As measured, GeO2 (phase not stated) has a formation enthalpy of -1.86 eV/atom (298 K). We ran PBE on β-quartz GeO2 (space group P6222) and found that its formation energy per atom is -1.53 eV per atom.
When Te2MoO9 (space group P-3m1) is calculated with PET-OMat-S (machine-learned potential), the elastic stiffness constant C44 is 190.8 GPa.
When TiHf₂NbS₈ (space group Cmm2, No. 35) is calculated with LDA, the density of states within about 0.4 eV of the Fermi energy is 0.431 states/eV per atom.
When CaZnAsI (space group P3m1, No. 156) is calculated with PET-MAD-S 1.6+D3(BJ) (machine-learned potential), the volume per atom is 31.3 A^3/atom.
When Sn3Si4Ge7 (space group R3m) (+1% biaxial strain in the (0001) plane) is calculated with PBE, the lattice strain perpendicular to the (0001) planes is -0.382 %.
When WMoS₂Te₂ (space group P6̄m2, No. 187) is calculated with r2SCAN+rVV10, the volume per atom is 21.5 A^3/atom.
We ran LDA on Ge₂Sc₂Te₅ (space group P3̄m1, No. 164) (+2.4% biaxial strain in the (0001) plane) and found that its volume per atom is 28.0 A^3/atom.
We ran rigid-ion Morse (force field) on tetragonal perovskite SrZrO₃ and found that its energy difference ΔE with respect to the Imma phase is 1.70 meV/atom.
We ran PBEsol on vacancy-ordered double perovskite Cs2SnCl6 (space group Fm-3m) (+1.6% uniaxial strain along [001]) and found that its static relative permittivity is 6.2.
We ran PBE on Fe₃Sb (space group Pm3̄m, No. 221) and found that its density is 8.355 g/cm^3, its mean NN distance is 2.729 Å, its unit-cell parameter a is 3.860 Å and its average distance from the Sb site to its 12 nearest neighbors is 2.729 Å.
As measured, VN (Fm-3m) has a volume of 8.79 Å³/atom (diffraction). We ran PET-OMAD-S (machine-learned potential) on rock-salt VN (space group Fm3̄m, No. 225) and found that its volume per atom is 8.4 A^3/atom.
We ran PBEsol on beta1-ZnPd and found that its density of states within about 0.2 eV of the Fermi energy is 0.214 states/eV per atom and its mean Fermi velocity ⟨vF⟩ is 10.81 10⁵ m/s.